Computed values

wurtzite gallium(III) nitride, P_N-Sc_Ga associate by DFT-r2SCAN => pairing energy for P_N⁺ + Sc_Ga⁰ -> (P_N-Sc_Ga)⁺ (isolated defects minus complex) -0.24 eV, pairing energy for P_N⁰ + Sc_Ga⁰ -> (P_N-Sc_Ga)⁰ (isolated defects minus complex) -0.27 eV
Al₄Sr (space group I4/mmm, No. 139), (101)-oriented surface, Sr-terminated, with Al beneath by DFT-r2SCAN => workfunction 2.17 eV; vs measured: Al4Sr (body-centred tetragonal, I4/mmm): work function 3.05 eV (film, (001) face, UPS secondary electron cutoff)
AlIn₂Sb₃ (space group I4̄m2, No. 119), Inᵢ center by DFT-HSE06 => transition level ε(+/0) measured from the VBM 0.94 eV, transition level ε(+/0) measured down from the CBM 0.00 eV
Al₄GeO₈ (space group C2/m, No. 12), N_O center, lattice site 4i, frac. coords [0.44, 0, 0.08] by r2SCAN with HSE06 band edges (remark: further charges may be stable) => PL FWHM (300 K, electron capture, initial charge 0) 0.80 eV